Within r2SCAN+rVV10, CsNbWO5F2 (P1) is found to have an atomic volume of 16 Å3/atom.

Within r2SCAN+rVV10, Li2C2 (Immm) is found to have an atomic volume of 12 Å3/atom. Measurements on Li2C2 (Immm) find a volume of 11.99 Å³/atom (diffraction).

Within r²SCAN, pyrochlore gadolinium titanate is found to have an atomic volume of 12 Å3/atom.

Within r²SCAN, hexagonal CsNb$_5$W$_4$Si$_{18}$N$_{36}$ (P-6) is found to have an atomic volume of 14 Å3/atom.

VSb2 (I4/mcm) was studied in r²SCAN, where its atomic volume equals 21 Å3/atom. Experimentally, it has a volume of 20.18 Å³/atom (293 K, diffraction).

Within r2SCAN+rVV10, tetragonal LiAl$_3$P$_2$Te$_2$ (P-4m2) is found to have an atomic volume of 24 Å3/atom.

Zn6Sc5N9 (R-3m) was studied in DFT-LDA, where its atomic volume equals 11 Å3/atom.

ZrCoH3 (Cmcm) was studied in r²SCAN, where its atomic volume equals 8 Å3/atom.

Within r²SCAN, cubic Li$_{15}$Au$_4$ (I-43d) is found to have an atomic volume of 16 Å3/atom.

Within HSEsol, Sr3V2O8 (R-3m) is found to have an atomic volume of 14 Å3/atom. Experimentally, it has a volume of 14.10 Å³/atom (diffraction).

LiIn5Se8 (Pmma) was studied in r2SCAN+rVV10, where its atomic volume equals 26 Å3/atom.

hexagonal Ta$_4$Sn$_2$GeC$_2$ (P-6m2) was studied in r²SCAN, where its atomic volume equals 16 Å3/atom.

Within r2SCAN+U, monoclinic TlCa$_5$Co$_2$(SeO$_3$)$_8$ (P2/c) is found to have an atomic volume of 16 Å3/atom.

hexagonal ZrZnIn (P6$_3$/mmc) was studied in r²SCAN, where its atomic volume equals 19 Å3/atom.

cubic lithium phosphate (P-43m) was studied in r²SCAN, where its atomic volume equals 10 Å3/atom. When Li3PO4 (Pnma) is measured, the volume is 9.85 Å³/atom (diffraction).

triclinic Ag$_6$HgAl$_6$O$_{13}$ (P-1) was studied in r²SCAN, where its atomic volume equals 11 Å3/atom.

Within r²SCAN, tetragonal LaCo$_2$B$_2$ (I4/mmm) is found to have an atomic volume of 13 Å3/atom.

triclinic GdHf$_6$NbO$_{16}$ (P1) was studied in r²SCAN, where its atomic volume equals 12 Å3/atom.

Within r²SCAN, rhombohedral Hf$_2$Ta$_3$CuC$_4$N$_2$ (R-3m) is found to have an atomic volume of 12 Å3/atom.

Within r²SCAN, tetragonal Ba$_2$PbHf$_2$O$_7$ (P4/nmm) is found to have an atomic volume of 15 Å3/atom.

monoclinic Ag$_8$Cd$_3$MnSn$_3$SiTe$_{12}$S$_4$ (Pm) was studied in r2SCAN+rVV10, where its atomic volume equals 30 Å3/atom.

Within HSE06+D3, rhombohedral Li$_2$HfI$_6$ (R-3) is found to have an atomic volume of 32 Å3/atom.

Within r²SCAN, trigonal PdCuSb$_2$ (P-3m1) is found to have an atomic volume of 20 Å3/atom.

tetragonal AlGe$_2$ (I4$_1$/amd) was studied in r²SCAN, where its atomic volume equals 24 Å3/atom.

BaPt4 (R-3m) was studied in revTPSS, where its atomic volume equals 19 Å3/atom.

monoclinic Sc$_2$Hf$_7$N$_{10}$ (C2/m) was studied in r²SCAN, where its atomic volume equals 12 Å3/atom.

orthorhombic Cd$_{31}$MoTe$_{24}$Se$_8$ (Cmm2) was studied in r2SCAN+rVV10, where its atomic volume equals 33 Å3/atom.

CaFe4(AsO4)2(SO4)4 (P-1) was studied in r2SCAN+rVV10, where its atomic volume equals 13 Å3/atom.

Within r2SCAN+rVV10, monoclinic CsCuSnS$_3$ (C2/c) is found to have an atomic volume of 27 Å3/atom.

Within PBE0, orthorhombic CaBiMgO$_2$(AsO$_4$) (Pnma) is found to have an atomic volume of 14 Å3/atom.

tetragonal Lu$_2$C (P4$_2$/mnm) was studied in r2SCAN+D4, where its atomic volume equals 20 Å3/atom.

orthorhombic ZnSn$_2$O$_5$ (Cmcm) was studied in HSE, where its atomic volume equals 13 Å3/atom.